PBE+D3(BJ) gives WVS₄ [P-6m2] a V/N of 16.9 Å^3/atom.
MACE-MPA-0 (machine-learned potential) predicts that SnGe₃Si₈ [P3m1] (-1.2% biaxial strain in the (0001) plane) has a V/N of 21.9 Å^3/atom.
WC predicts that rutile TiO₂ [P4₂/mnm] has a V/N of 10.3 Å^3/atom. Measurements on it find a volume of 10.38 Å³/atom (diffraction).
LDA gives NbMo [Cmmm] (-1% biaxial strain in the (001) plane) a V/N of 15.8 Å^3/atom.
GGA-PBEsol predicts that Pb₂SnNbO₆ [P4/mmm] has a V/N of 13.5 Å^3/atom.
PET-MAD-S 1.6 (machine-learned potential) predicts that Na₆CS [Pmmm] (at 3 GPa) has a V/N of 23.5 Å^3/atom.
CHGNet 0.3.0 (machine-learned potential) gives TaSiC₂ [Pm] (-1.5% uniaxial strain along [001]) a V/N of 12.1 Å^3/atom.
GGA-PBEsol predicts that CdZnSSe [P3m1] (-1% biaxial strain in the (0001) plane) has a V/N of 23.8 Å^3/atom.
LDA gives Ga2AlAs2Sb [Imm2] (-2.25% uniaxial strain along [100]) a V/N of 23.9 Å^3/atom.
PET-OMAD-S (machine-learned potential) gives TiNb₂CN₂ [Imm2] (+0.75% uniaxial strain along [001]) a V/N of 10.4 Å^3/atom.
GGA-PBEsol gives Mg₂CdZn₂Te₅ [Imm2] (-0.75% biaxial strain in the (010) plane) a V/N of 31.0 Å^3/atom.
GGA-PBE predicts that Ba₂FeAs₂ [Ibam] has a V/N of 30.1 Å^3/atom.
GGA-PBEsol gives B2SbAs [P-4m2] a V/N of 15.7 Å^3/atom.
PET-OMat-S (machine-learned potential) predicts that NaY2FeO6 [R-3] (-1.5% uniaxial strain along [0001]) has a V/N of 12.2 Å^3/atom.
MACE-MPA-0 (machine-learned potential) gives TaNb₆N₇ [P-6m2] (-2.4% biaxial strain in the (0001) plane) a V/N of 10.6 Å^3/atom.
r²SCAN predicts that AlN [Fm-3m] has a V/N of 8.2 Å^3/atom. In experiments on AlN (P63mc), the volume is 10.43 Å³/atom (diffraction).
PET-OMat-S (machine-learned potential) predicts that Au2AgIn [P-6m2] has a V/N of 22.6 Å^3/atom.
GGA-PBE predicts that Sc₂MnIr₅B₂ [P4/mbm] has a V/N of 13.6 Å^3/atom.
GGA-PBEsol predicts that Pt₃NiGeSi₃ [Pm] has a V/N of 14.5 Å^3/atom.
LDA gives LaB₆ [Pm-3m] a V/N of 9.9 Å^3/atom. As measured, LaB6 (Pm-3m) has a volume of 10.26 Å³/atom (diffraction).
r²SCAN predicts that SnGe2O6 [P1] (P1 order with 67% unlike pairs) has a V/N of 14.7 Å^3/atom.
r²SCAN predicts that Ru [Fm-3m] has a V/N of 13.6 Å^3/atom. Experimentally, Ru (P63/mmc) has a volume of 13.57 Å³/atom (diffraction).
GGA-PBE predicts that Ga₃ScO₆ [Cm] has a V/N of 11.7 Å^3/atom.
PET-OMat-S+D3(BJ) (machine-learned potential) gives Ta₂O₅ [Cmmm] (-1.6% uniaxial strain along [001]) a V/N of 13.8 Å^3/atom. Measurements on unstrained Ta2O5 (Pmmm) find a volume of 12.73 Å³/atom (diffraction).